First-principles data

| compound | symmetry | system | functional | result | experiment |
|---|---|---|---|---|---|
| Ca2Ge | No. 62 | - | DFT-r2SCAN | lattice parameter a 7.658 angstrom; b-axis length 4.840 angstrom; c-axis length 9.022 angstrom; mass density 3.035 g cm⁻³; ⟨d_NN⟩ 3.032 angstrom; min. Ge–1NN distance 2.995 angstrom | a = 7.734, b = 4.834, c = 9.069 Å (diffraction, on the paper's own axes) |
| NiCo3Ge4 | No. 146 | - | DFT-PBEsol | lattice parameter a 6.478 angstrom; c-axis length 7.963 angstrom; mass density 9.055 g cm⁻³; ⟨d_NN⟩ 2.369 angstrom; min. Co–1NN distance 2.362 angstrom; maximum first-shell Co–neighbour separation r_max 2.844 angstrom | - |
| MoWS4 | No. 6 | +1.5% biaxial strain in the (001) plane | PBE+D3(BJ) | lattice parameter a 5.548 angstrom; b-axis length 3.203 angstrom; c-axis length 6.245 angstrom; mass density 6.393 g cm⁻³; ⟨d_NN⟩ 2.411 angstrom; min. Mo–1NN distance 2.412 angstrom | - |
| CrVSe2 | No. 12 | - | DFT-PBE | lattice parameter a 6.237 angstrom; b-axis length 3.866 angstrom; c-axis length 6.005 angstrom; mass density 5.986 g cm⁻³; ⟨d_NN⟩ 2.576 angstrom; interaxial angle β in the conventional cell 91.78 degrees | - |